We ran GGA-PBEsol on NbTiIr4 in F-43m and found that its formation energy is -0.29 eV per atom.
We ran MACE-MPA-0 (machine-learned potential) on rhombohedral MgSiP2 in #166 and found that its formation energy is -0.24 eV per atom.
We ran PBE+D3(BJ) on trigonal VZrS2Se2 in #156 and found that its formation energy is -1.10 eV per atom.
We ran GGA-PBE on NbMn2 in P63/mmc (spins ferromagnetic) and found that its formation energy is -0.19 eV per atom. As measured, NbMn2 (P63/mmc) has a formation enthalpy of -45.2 kJ/mol (at 298 K, by drop calorimetry).
We ran PBE+U on orthorhombic Mn2Sb2Sn4O13 in #44 and found that its formation energy is -1.75 eV per atom.
When hexagonal Sc2Al in #194 is calculated with LDA (remark: doubtful: it includes the strain energy of another functional's geometry), the formation energy is -0.36 eV per atom.
When trigonal Sr3GeSe in #156 is calculated with GGA-PBE, the formation energy is -0.86 eV per atom.
When Pt2PdNiSi4 in Pm is calculated with WC (remark: doubtful: it includes the strain energy of another functional's geometry), the formation energy is -0.64 eV per atom.
When trigonal Cr2Mn2Sb2O9 in #165 is calculated with PBE+U, the formation energy is -1.97 eV per atom.
We ran GGA-PBE on rhombohedral ordered Hf0.5Ti0.5Si in #166 (remark: doubtful: it includes the strain energy of another functional's geometry) and found that its formation energy is -0.51 eV per atom.
We ran SevenNet-l3i5 (machine-learned potential) on tetragonal AgCuAl4 in #123 and found that its formation energy is 0.04 eV per atom.
We ran GGA-PBEsol on rhombohedral ordered PbSe0.25Te0.75 in #160 and found that its formation energy is -0.19 eV per atom.
We ran GGA-PBEsol on cubic LiTiPt2 in #225 and found that its formation energy is -0.80 eV per atom.
We ran SevenNet-l3i5 (machine-learned potential) on Cu2GeO4 in I-42m (remark: doubtful: it relaxed to a cell whose proportions differ from the given one's by over 8%) and found that its formation energy is -0.91 eV per atom.
We ran PBE+SOC on TiGe in I-4m2 and found that its formation energy is -0.30 eV per atom.
We ran vdW-DF-C09 on stannite Cu2HgSnSe4 in #121 and found that its formation energy is -0.19 eV per atom.